DFT results

| Crystal | Space group | Case | Theory | Remark | Result | experiment |
|---|---|---|---|---|---|---|
| orthorhombic Hf4CN2 | Cccm, No. 66 | - | PET-OMat-S (machine-learned potential) | - | shear modulus (Hill average) 129.4 GPa; Young's modulus (Hill average) 323.7 GPa; highest zone-centre vibration of the computed cell 634.7 cm⁻¹; energy relative to the I-4m2 order 0.408 meV/atom | - |
| P | - | sheet | revPBE | without LO-TO splitting | highest zone-center phonon frequency 455 cm-1 | - |
| beta-Si3N4 | - | initial structure: P63 | WC | - | volume 10.5 Å³/atom | volume = 10.42 Å³/atom (diffraction) |
| tetragonal Al3As2Sb | I-4m2, No. 119 | - | DFT-r2SCAN | - | lowest optical phonon at the zone centre (negative if imaginary) 78.27 cm⁻¹; mean electronic relative permittivity 9.018; long-wavelength refractive index (mean over directions) 3.003 | - |
| rhombohedral ScZnAlO4 | R3m, No. 160 | ε_biax = -3.6% in the (0001) plane | PW91 | - | mean electron effective mass 0.44 m_e | - |
| trigonal CaMn2Sb2 | P-3m1, No. 164 | ε_biax = -2.4% in the (0001) plane | PET-OMat-S (machine-learned potential) | - | volume 25.7 Å³/atom | - |
| monoclinic TaNbC2 | C2/m, No. 12 | - | DFT-r2SCAN | doubtful: it includes the strain energy of another functional's geometry | formation energy -0.72 eV/atom | - |
| tetragonal MnCr2O4 | I41md, No. 109 | - | DFT-PBEsol | - | volume 10.3 Å³/atom | MnCr2O4 (Fd-3m): volume = 10.72 Å³/atom (diffraction) |
| cubic CoNiCuIn | F-43m, No. 216 | same cell size and shape as CoNiCuAl | RPBE | - | net magnetic moment 0.19 μB/atom | - |
| Zr2Mo3C3Sn2 | P3m1 | - | WC | - | density of states within about 0.2 eV of the Fermi level 0.673 states/eV per atom | - |
| As | - | sheet, +3% uniaxial strain in its plane, at right angles to a shortest lattice vector, other dimensions held | DFT (LDA) | - | electron affinity 4.13 eV | - |
| L10 NiPt | - | alternating spin-up and spin-down (110) planes | DFT-r2SCAN | doubtful: it includes the strain energy of another functional's geometry | energy relative to the ferromagnetic start 65.96 meV per Ni atom | - |
| monoclinic Sn2Si4C3Ge3 | Cm, No. 8 | - | DFT-r2SCAN | - | lattice constant a 19.10 Å; lattice constant b 3.569 Å; lattice constant c 6.021 Å; density 4.885 g/cm³; mean distance to the nearest neighbour 2.087 Å; β of the conventional cell 91.20 ° | - |
| cubic LaAlO3 | - | - | DFT-PBE | - | lattice constant a 3.817 Å; density 6.387 g/cm³; mean distance to the nearest neighbour 2.067 Å; shortest distance from O to its first shell of neighbours 1.908 Å; longest distance from O to its first shell of neighbours 1.908 Å | a = 3.79 Å (E2_1 (perovskite type), listed as cubic, diffraction); LaAlO3 (perovskite, R-3c): density = 6.532 g/cm³ (from unit-cell volume) |
| monoclinic Mg6CoNi2 | P2, No. 3 | ε_biax = +2% in the (001) plane | EAM (force field) | doubtful: it relaxed to a cell whose proportions differ from the given one's by over 8% | energy relative to the unstrained cell 3.681 meV/atom; mean in-plane stress, positive in tension 1.494 GPa | - |
| C14 Laves phase TiFe2 | P63/mmc, No. 194 | - | DFT-PBE | - | formation energy -0.29 eV/atom | formation enthalpy = -0.302 eV/atom |
| cubic Mg2Pb | Fm-3m, No. 225 | -3% [001] uniaxial strain | PW91 | - | density of states within about 0.2 eV of the Fermi level 0.095 states/eV per atom; energy relative to the unstrained cell 3.568 meV/atom; uniaxial stress, positive in tension -1.384 GPa | - |
| trigonal In3P2As | P3m1, No. 156 | - | MACE-MPA-0 (machine-learned potential) | - | volume 27.6 Å³/atom | - |
| tetragonal K3Br2I | I4/mmm, No. 139 | - | MACE-MPA-0 (machine-learned potential) | - | bulk modulus 12 GPa | - |
| monoclinic H2HgSiO4 | Pm, No. 6 | - | DFT-PBEsol | - | mean electron effective mass 0.31 m_e | - |
| rhombohedral KBiO2 | R-3m, No. 166 | - | DFT-r2SCAN | - | calculated smallest direct gap 2.084 eV | - |
| cubic InSe | F-43m, No. 216 | - | DFT (LDA) | - | density of states within about 0.2 eV of the Fermi level 0.591 states/eV per atom; mean Fermi velocity 4.829 10⁵ m/s | - |
| orthorhombic TiW6 | Fmmm, No. 69 | ε_biax = +1.2% in the (001) plane | EAM (force field) | - | energy relative to the unstrained cell 7.089 meV/atom; mean in-plane stress, positive in tension 5.740 GPa | - |
| LiBiSe2 | R3m | - | MACE-MPA-0 (machine-learned potential) | doubtful: it relaxed to a cell whose proportions differ from the given one's by over 8% | formation energy -0.60 eV/atom | - |